Calculated properties

At the HSE06, as a correction to r²SCAN+rVV10 level, the (001) surface of monoclinic PrBr₂Cl (No. 11) (remark: 4f levels left out) shows an ionization energy (HSE06) of 8.06 eV and a HSE06 electron affinity of the most stable surface of 3.39 eV.
At the HSE06, as a correction to r²SCAN+rVV10 level, the (110) surface of zinc-blende cadmium telluride (No. 216) shows an ionization energy (HSE06) of 5.74 eV and an electron affinity (EA) from the HSE06 hybrid functional of 4.16 eV. In experiments on it, the ionisation energy is 5.78 eV ((110) face). In experiments on CdTe (F-43m), the electron affinity is 4.28 eV.
At the HSE06, as a correction to r²SCAN+rVV10 level, the (010) surface of orthorhombic Cs₂LiAlAs₂ (No. 72) shows an ionization energy (HSE06) of 1.67 eV and a HSE06 electron affinity of the most stable surface of -0.42 eV.
At the HSE06, as a correction to r²SCAN+rVV10 level, the (101) surface of SrGdCuSe3 (Pnma) shows an ionization energy (HSE06) of 5.99 eV and a HSE06 electron affinity of the most stable surface of 4.12 eV.
According to HSE06, as a correction to r²SCAN+rVV10, the (010) surface of Ga6SbIO14F2 (C2/m) has an ionization energy (HSE06) of 9.08 eV and an electron affinity (EA) from the HSE06 hybrid functional of 6.87 eV.
At the HSE06, as a correction to r²SCAN+rVV10 level, the (001) surface of tetragonal Cd₁₀P₂O₄S₉F₄ (No. 82) shows an ionization energy (HSE06) of 8.04 eV and an electron affinity (EA) from the HSE06 hybrid functional of 5.73 eV.
At the HSE06, as a correction to r²SCAN level, the (010) surface of monoclinic ordered TbGa₀.₅Al₀.₅O₃ (No. 14) (against: SiC) (remark: about 0.5 eV less on a face of like energy; 4f levels left out) shows an ionization energy (HSE06) of 7.75 eV and an electron affinity (EA) from the HSE06 hybrid functional of 0.89 eV.
According to HSE06, as a correction to r²SCAN, the (010) surface of monoclinic lanthanum tantalate (No. 13) (against: GaN) has an ionization energy (HSE06) of 7.89 eV and an electron affinity (EA) from the HSE06 hybrid functional of 2.32 eV.
At the HSE06, as a correction to r²SCAN+rVV10 level, the (001) surface of tetragonal Cs₂NaLi₄SbTe₂ (No. 139) shows an ionization energy (HSE06) of 1.48 eV and a HSE06 electron affinity of the most stable surface of -0.49 eV.
According to HSE06, as a correction to r²SCAN+rVV10, the (10-10) surface of DyLuCu2O4 (P-3m1) (remark: 4f levels left out) has an ionization energy (HSE06) of 5.77 eV and an electron affinity (EA) from the HSE06 hybrid functional of 1.83 eV.
At the HSE06, as a correction to r²SCAN+rVV10 level, the (112̄0) surface of rhombohedral ZnGa₃As₃Te (No. 160) (against: TiO2) shows an ionization energy (HSE06) of 5.31 eV and an electron affinity (EA) from the HSE06 hybrid functional of 4.16 eV.
According to HSE06, as a correction to r²SCAN+U, the (010) surface of monoclinic CaLaNiTaO₆ (No. 7) (against: GaAs) (remark: about 0.4 eV more on a face of like energy) has an ionization energy (HSE06) of 7.07 eV and an electron affinity (EA) from the HSE06 hybrid functional of 1.90 eV.
At the HSE06, as a correction to r²SCAN+rVV10 level, the (110) surface of cubic FeZrTe (No. 216) (atoms: as cut) shows an ionization energy (HSE06) of 4.06 eV and an electron affinity (EA) from the HSE06 hybrid functional of 2.26 eV.
According to HSE06, as a correction to r²SCAN+rVV10, the (0001) surface of trigonal Dy₃CdO₂(BH₄)₂Br₄F (No. 143) (against: GaAs) (remark: 4f levels left out) has an ionization energy (HSE06) of 7.94 eV and an electron affinity (EA) from the HSE06 hybrid functional of 3.25 eV.
At the HSE06, as a correction to r²SCAN+rVV10 level, the (100) surface of ScClF2 (P4/mmm) (remark: about 0.5 eV more on a face of like energy) shows an ionization energy (HSE06) of 10.31 eV and a HSE06 electron affinity of the most stable surface of 4.43 eV.
At the HSE06, as a correction to r²SCAN+rVV10 level, the (011̄8) surface of rhombohedral ordered Cs₀.₅Na₀.₅LuTe₂ (No. 166) shows an ionization energy (HSE06) of 4.65 eV and a HSE06 electron affinity of the most stable surface of 2.76 eV.
At the HSE06, as a correction to r²SCAN+rVV10 level, the (0001) surface of Ni2V2O7 (P-3) (against: GaN) shows an ionization energy (HSE06) of 9.74 eV and an electron affinity (EA) from the HSE06 hybrid functional of 7.29 eV.
At the HSE06, as a correction to r²SCAN+rVV10 level, the (101̄0) surface of wurtzite aluminum arsenide shows an ionization energy (HSE06) of 5.73 eV and a HSE06 electron affinity of the most stable surface of 3.33 eV. Experiment gives AlAs (F-43m) an ionisation energy of 6 eV. Experiment gives AlAs (zincblende, F-43m) an electron affinity of 3.5 eV (298 K).
At the HSE06, as a correction to r²SCAN+U+rVV10 level, the (112̄0) surface of rhombohedral Mn₂FeNbO₆ (No. 146) (remark: a learned potential puts a cut that couldn't be used 0.29 J/m² lower) shows an ionization energy (HSE06) of 6.43 eV and a HSE06 electron affinity of the most stable surface of 3.67 eV.
According to HSE06, as a correction to r²SCAN+rVV10, the (001) surface of Te2O5 (P21) has an ionization energy (HSE06) of 8.21 eV and a HSE06 electron affinity of the most stable surface of 4.92 eV.
At the HSE06, as a correction to r²SCAN+rVV10 level, the (001) surface of triclinic BiVWO₇ (No. 2) shows an ionization energy (HSE06) of 10.03 eV and an electron affinity (EA) from the HSE06 hybrid functional of 6.94 eV.
According to HSE06, as a correction to r²SCAN+rVV10, the (001) surface of monoclinic ordered W₀.₅Mo₀.₅O₃ (No. 11) has an ionization energy (HSE06) of 9.22 eV and a HSE06 electron affinity of the most stable surface of 6.57 eV.
At the HSE06, as a correction to r²SCAN+rVV10 level, the (001) surface of orthorhombic Cs₈Li₅Cu₃Te₈ (No. 16) shows an ionization energy (HSE06) of 2.12 eV and a HSE06 electron affinity of the most stable surface of -0.06 eV.
At the HSE06, as a correction to r²SCAN+rVV10 level, the (001) surface of monoclinic LiCd₂InS₄ (No. 10) (atoms: as cut) shows an ionization energy (HSE06) of 6.80 eV and an electron affinity (EA) from the HSE06 hybrid functional of 4.42 eV.
According to HSE06, as a correction to r²SCAN+rVV10, the (201) surface of LaIrO3 (Pnma) (remark: about 1.0 eV more on a face of like energy) has an ionization energy (HSE06) of 3.94 eV and a HSE06 electron affinity of the most stable surface of 1.61 eV.
According to HSE06, as a correction to r²SCAN+rVV10, the (0001) surface of hexagonal Cs₂NaSb (No. 194) has an ionization energy (HSE06) of 1.92 eV and a HSE06 electron affinity of the most stable surface of 0.70 eV.
At the HSE06, as a correction to r²SCAN level, the (010) surface of triclinic PbPr₆O₄(PO₄)₄ (No. 2) (against: InP) (remark: about 1.6 eV less on a face of like energy; a learned potential puts a cut that couldn't be used 0.09 J/m² lower; 4f levels left out) shows an ionization energy (HSE06) of 8.47 eV.
According to HSE06, as a correction to r²SCAN+rVV10, the (110) surface of alluaudite-type NaCdIn₂(PO₄)₃ has an ionization energy (HSE06) of 8.36 eV and an electron affinity (EA) from the HSE06 hybrid functional of 3.19 eV.
At the HSE06, as a correction to r²SCAN+rVV10 level, the (011) surface of Zn2AsI (Pna21) (against: water) shows an ionization energy (HSE06) of 5.71 eV and an electron affinity (EA) from the HSE06 hybrid functional of 3.39 eV.
At the HSE06, as a correction to r²SCAN level, the (121) surface of monoclinic LuScAl₂O₆ (No. 11) (against: InP) shows an ionization energy (HSE06) of 8.13 eV and an electron affinity (EA) from the HSE06 hybrid functional of 1.33 eV.
At the HSE06, as a correction to r²SCAN+rVV10 level, the (110) surface of zinc-blende ZnO shows an ionization energy (HSE06) of 6.98 eV and an electron affinity (EA) from the HSE06 hybrid functional of 4.56 eV. In the lab, ZnO (P63mc) shows an ionisation energy of 7.3 eV (n-type, photoelectric emission) and an electron affinity of 4.35 eV (approximate).
According to HSE06, as a correction to r²SCAN+rVV10, the (100) surface of monoclinic AsP₃S₆ (No. 11) has an ionization energy (HSE06) of 6.43 eV and an electron affinity (EA) from the HSE06 hybrid functional of 3.61 eV.